compound & symmetry & system & method & remark & result & observed \\
\hline
fluorite CaF$_2$ & - & bismuth replacing calcium, substitution level 1/8 & DFT-LDA & - & calculated widest band gap in the vicinity of the Fermi level 5.410 eV; calculated energy separation between the highest filled and lowest empty states 0.000 eV & undoped CaF2 (Fm-3m): band gap 12.0 eV \\
HgZn5Se6 & R3 & neutral Hg-on-Se antisite (site 3 of 4), 24-atom cell & GGA-PBEsol & - & calculated widest band gap in the vicinity of the Fermi level 1.021 eV; calculated energy separation between the highest filled and lowest empty states 0.000 eV & - \\
Cd$_3$Hg$_2$Se$_4$Te & P1, triclinic & silver replacing mercury (next to 2 Se and 2 Te), substitution level 1/6 & HSE06 hybrid DFT & - & calculated widest band gap in the vicinity of the Fermi level 0.454 eV; calculated energy separation between the highest filled and lowest empty states 0.000 eV & - \\
ZnAl2GeN4 & I-42m & Ag substituting for Zn, 1 in 5 & HSE06 hybrid DFT & - & calculated widest band gap in the vicinity of the Fermi level 2.498 eV; calculated energy separation between the highest filled and lowest empty states 0.770 eV; M$_{tot}$ per cell 1 Bohr magnetons; maximum local spin moment 0.286 Bohr magnetons & - \\
Cs2Sr2AsBi & P4mm & neutral As interstitial, 24-atom cell & GGA-PBEsol & doubtful & calculated widest band gap in the vicinity of the Fermi level 0.768 eV & - \\
Hg$_3$Zn$_5$S$_6$Se$_2$ & P3m1, trigonal & - & HSE06 hybrid DFT & - & calculated widest band gap in the vicinity of the Fermi level 0.702 eV; calculated energy separation between the highest filled and lowest empty states 0.702 eV & - \\
FrAg$_3$S$_2$ & P$\bar{3}$m1, trigonal & chlorine replacing sulfur, substitution level 1/12 & r2SCAN meta-GGA & - & calculated widest band gap in the vicinity of the Fermi level 0.968 eV; calculated energy separation between the highest filled and lowest empty states 0.414 eV & - \\
Sn$_3$Bi$_{12}$S$_{20}$Cl & P31m, trigonal & - & LAK & - & calculated widest band gap in the vicinity of the Fermi level 1.149 eV; calculated energy separation between the highest filled and lowest empty states 0.000 eV & - \\
InGaO$_3$ II & - & iron replacing indium, substitution level 1/6 & RS-DDH & - & calculated widest band gap in the vicinity of the Fermi level 3.709 eV; calculated energy separation between the highest filled and lowest empty states 3.709 eV; M$_{tot}$ per cell 5 Bohr magnetons; maximum local spin moment 4.256 Bohr magnetons & undoped InGaO3 (β-Ga2O3 type, C2/m): band gap 3.3 eV (approximate) \\
BaScCuSe3 & Cmcm & Bi substituting for Se (6-fold site), 1 in 18 & r2SCAN meta-GGA & - & calculated widest band gap in the vicinity of the Fermi level 0.567 eV; calculated energy separation between the highest filled and lowest empty states 0.000 eV & - \\
Mg3BN3 & P4/mmm & neutral Mg vacancy (4-fold site), 56-atom cell & HISS & doubtful & calculated widest band gap in the vicinity of the Fermi level 0.494 eV & - \\
orthorhombic CaZrO$_3$ & - & ruthenium replacing zirconium, substitution level 1/8 & DFT-LDA & doubtful & calculated widest band gap in the vicinity of the Fermi level 1.338 eV & - \\
LiNbO3-type ZnGeO$_3$ & - & cadmium replacing zinc, substitution level 1/8 & DD-PBE0 & - & calculated widest band gap in the vicinity of the Fermi level 4.077 eV; calculated energy separation between the highest filled and lowest empty states 4.077 eV & - \\
InGa7Te3Se5 & P3m1 & neutral Te vacancy (site 3 of 3), 48-atom cell & HLE16 & - & calculated widest band gap in the vicinity of the Fermi level 0.768 eV; calculated energy separation between the highest filled and lowest empty states 0.768 eV & - \\
Ca$_2$Mg$_2$CuP$_3$ & P6$_3$/mmc, hexagonal & - & HSE06 hybrid DFT & - & calculated widest band gap in the vicinity of the Fermi level 1.165 eV; calculated energy separation between the highest filled and lowest empty states 1.165 eV & - \\
Ga$_4$Al$_3$Sb$_7$ & R3, rhombohedral & germanium replacing gallium (site 2 of 2), substitution level 1/8 & rev-vdW-DF2 & - & calculated widest band gap in the vicinity of the Fermi level 0.254 eV; calculated energy separation between the highest filled and lowest empty states 0.000 eV & - \\
Ta$_2$O$_5$ & Cmmm, orthorhombic & neutral oxygen-site vacancy (site 2 of 3), supercell of 28 atoms & HSE06@PBE & - & calculated widest band gap in the vicinity of the Fermi level 2.539 eV; calculated energy separation between the highest filled and lowest empty states 1.512 eV & undoped Ta2O5 (phase not stated): band gap 4.2 eV (300 K) \\
Mo$_5$S$_6$Se$_4$ & Cm, monoclinic & - & HSE06+D3(BJ) & - & calculated widest band gap in the vicinity of the Fermi level 1.435 eV; calculated energy separation between the highest filled and lowest empty states 1.435 eV & - \\
Cs$_2$HgF$_4$ & I4/mmm, tetragonal & rubidium replacing cesium, 10% Rb-doped & HSE06 hybrid DFT & - & calculated widest band gap in the vicinity of the Fermi level 3.792 eV; calculated energy separation between the highest filled and lowest empty states 3.792 eV & - \\
Ba$_2$Ca$_2$As$_2$O & I4/mmm, tetragonal & - & GGA-PBEsol & - & calculated widest band gap in the vicinity of the Fermi level 0.374 eV; calculated energy separation between the highest filled and lowest empty states 0.374 eV & - \\
15R-SiC & - & - & PBE0 & - & calculated widest band gap in the vicinity of the Fermi level 3.603 eV; calculated energy separation between the highest filled and lowest empty states 3.603 eV & band gap 3.0 eV (15R, indirect) \\
In$_3$Ga$_4$AlN$_8$ & P3m1, trigonal & - & TASK & - & calculated widest band gap in the vicinity of the Fermi level 0.981 eV; calculated energy separation between the highest filled and lowest empty states 0.981 eV & - \\
ScGaO$_3$ & C2/c, monoclinic & hydrogen replacing oxygen (next to 1 Ga and 2 Sc), substitution level 1/24 & r2SCAN meta-GGA & - & calculated widest band gap in the vicinity of the Fermi level 3.385 eV; calculated energy separation between the highest filled and lowest empty states 0.641 eV & - \\
Ag$_3$PSe$_4$ & Pmn2$_1$, orthorhombic & tin replacing silver (site 1 of 2), substitution level 1/12 & HSE06 hybrid DFT & - & calculated widest band gap in the vicinity of the Fermi level 0.613 eV; calculated energy separation between the highest filled and lowest empty states 0.000 eV & - \\